Calculated properties

## hexagonal VScSe2Te2 (space group P-6m2), under biaxial strain of +2% in the (0001) plane, other dimensions fixed
PBE+D3(BJ) results
net spin moment: 0.1 Bohr magnetons per atom

## B2 GaCo (space group Pm-3m)
DFT (PBE) results
volume: 12 Å^3/atom
measured: volume 11.98 Å³/atom (diffraction)

## tetragonal Pt4Ru (space group I4/mmm), biaxially strained by -0.75% in the (001) plane
DFT (PBE) results
average in-plane stress (tensile positive): -2.766 GPa

## RuIr (space group P4/mmm)
DFT (r2SCAN) results
DOS within ~0.2 eV of E_F: 0.882 states/eV per atom
average Fermi velocity: 6.984 10⁵ m/s

## tetragonal ReWO6 (space group P4/mmm)
DFT (PBEsol) results
calculated density: 7.123 g/cc
average distance from each atom to its closest neighbor: 1.884 Å
lattice parameter a: 5.357 Å
mean distance between the rhenium site and the 5 closest atoms: 1.881 Å

## orthorhombic InSc2YN4 (space group Pmm2), biaxially strained by +0.8% in the (001) plane
DFT (PBE) results
energy relative to the unstrained structure: 1.694 meV atom⁻¹
average in-plane stress (tensile positive): 3.030 GPa

## orthorhombic Nb2CN (space group Pmm2)
SevenNet-l3i5 (machine-learned potential) results
volume: 12 Å^3/atom

## tetragonal Cu2FCl (space group P4/mmm)
DFT (r2SCAN) results
volume: 14 Å^3/atom

## hexagonal molybdenum mononitride (space group P63mc)
DFT (PBEsol) results
volume: 12 Å^3/atom

## tetragonal Mn2CuAgSb2 (space group P-4m2), biaxially strained by +1.5% in the (001) plane
DFT (PBEsol) results
DOS within ~0.2 eV of E_F: 0.536 states/eV per atom
maximum local spin moment: 3.608 Bohr magnetons
energy relative to the unstrained structure: 1.755 meV atom⁻¹
average in-plane stress (tensile positive): 1.137 GPa

## Al4As3Sb (space group Pmm2)
LAK results
Hill-averaged shear modulus G_H: 43.78 GPa
isotropic Young's modulus in the Voigt–Reuss–Hill (VRH) scheme: 107.7 GPa

## monoclinic Ta3ZrSi4 (space group Pm), at 2 gigapascals
DFT (LDA) results
DOS within ~0.2 eV of E_F: 0.500 states/eV per atom